DFT results

[PBE] GaAlO3, slab cut parallel to the (100) plane, about 12 Å thick (on the ordered crystal's own axes), with Sc for the outermost Al: computed band gap E_g = 3.3 eV
[optB88-vdW] NiSi, slab cut parallel to the (001) plane, about 11 Å thick, with Co for the outermost Ni: computed band gap E_g = 0.0 eV
[PBE] ordered Hf0.5Ti0.5O2 (space group I-4m2): computed band gap E_g = 2.3 eV [observed: Hf0.5Ti0.5O2 (orthorhombic, Pbcn): optical gap = 3.42 eV (nanostructure, nanocrystalline sputtered film, allowed indirect transition, optical transmission)]
[r²SCAN+D4] α-GaF3: computed band gap E_g = 5.6 eV [observed: band gap = 9.8 eV]
[PBE0@PBE] orthorhombic MgGeN2(010) surface (space group Pna21), 10.0 Å film: computed band gap E_g = 4.1 eV [observed: MgGeN2 (Pna21): band gap = 4.28 eV (film, optical transmittance)]
[LAK] CuSbPCl (space group P3m1): computed band gap E_g = 0.7 eV
[LAK] CdTiCl6 (space group C2): computed band gap E_g = 2.3 eV
[PBEsol] AlN (space group F-43m): computed band gap E_g = 3.2 eV [observed: band gap = 5.4 eV (zincblende, 298 K)]
[PBEsol] ordered AlAs0.2Sb0.8(11-20) surface (space group R3m), 8.6 Å film: computed band gap E_g = 0.7 eV
[PBE] Y3ScO6 (space group R3): computed band gap E_g = 4.6 eV
[PBE+D3(BJ)] SnPt2S6 (space group P-31m), 2D slab, 2 layers: computed band gap E_g = 1.5 eV
[r²SCAN+rVV10] Zr2InC MAX phase(11-20) surface, 8.3 Å film: computed band gap E_g = 0.0 eV
[HSE06] HfSnGe3SiN8 (space group Pm): computed band gap E_g = 2.7 eV
[LDA] Na3As-type Rb3As (space group P63/mmc), (0001) surface, 21.8 Å film: computed band gap E_g = 0.0 eV
[HSE06@PBE] K2PtF6(10-10) surface (space group P-3m1), 10.2 Å film: computed band gap E_g = 4.7 eV
[PBE] δ′-LiAl3 (space group Pm-3m), (311) surface, 12.1 Å film: computed band gap E_g = 0.0 eV
[PBEsol] CaI2(001) surface (space group Pnnm), 13.7 Å film: computed band gap E_g = 3.6 eV [observed: bulk CaI2 (P-3m1): band gap = 6.0 eV]
[HSE06@PBE] stibnite (Sb2S3), 2D slab, 2 layers: computed band gap E_g = 2.0 eV [observed: bulk Sb2S3 (Pnma): band gap = 1.78 eV (298 K, direct)]
[HSE06@PBE] orthorhombic CaCl2 (space group Pnnm): computed band gap E_g = 7.1 eV [observed: band gap = 10.5 eV (single crystal, XPS and quantum yield)]
[r²SCAN0] AlAsO4 (space group I-4): computed band gap E_g = 7.5 eV
[PBE] Al3InP2Sb2 (space group Cm), (010) surface, 6.3 Å film: computed band gap E_g = 0.4 eV
[HSE06@PBE] MgCd2O3(11-20) surface (space group P3m1), 6.9 Å film: computed band gap E_g = 2.4 eV
[HSE06] SnSSe (space group Cm): computed band gap E_g = 1.4 eV [observed: SnSSe (alloy, P-3m1): band gap = 1.59 eV (nanostructure, diffuse reflectance)]
[PBE] Mg3As2 (space group C2/m): computed band gap E_g = 0.9 eV [observed: Mg3As2 (cubic, Ia-3): band gap = 2.6 eV]
[HSE06] TiS2(110) surface (space group I-42d), 5.7 Å film (remark: doubtful: the cells may differ in a second way, such as a distortion that only some of them made, so their differences needn't come from the stated change): computed band gap E_g = 1.8 eV [observed: bulk TiS2 (C6, P-3m1): optical gap = 0.7 eV (298 K, Ti1+xS2, x near 0)]
[HSE06@PBE] Lu2TaNbO8 (space group I-4m2): computed band gap E_g = 6.0 eV
[HSE06@PBE] 10H-PbI2: computed band gap E_g = 2.9 eV [observed: PbI2 (hexagonal, P-3m1): band gap = 2.32 eV (298 K)]
[PBEsol] NbTa3O8 (space group P2/m): computed band gap E_g = 0.0 eV
[HSE06@PBE] ordered Cd0.5Hg0.5S (space group Pmn21): computed band gap E_g = 1.2 eV
[PBE0@PBE] C (space group Fd-3m): computed band gap E_g = 5.9 eV [observed: band gap = 5.47 eV (diamond, undoped)]
[PBEsol0] chalcopyrite CuBSe2 (space group I-42d): computed band gap E_g = 3.0 eV
[PBE] SiO2, slab cut parallel to the (100) plane, about 8 Å thick: computed band gap E_g = 5.5 eV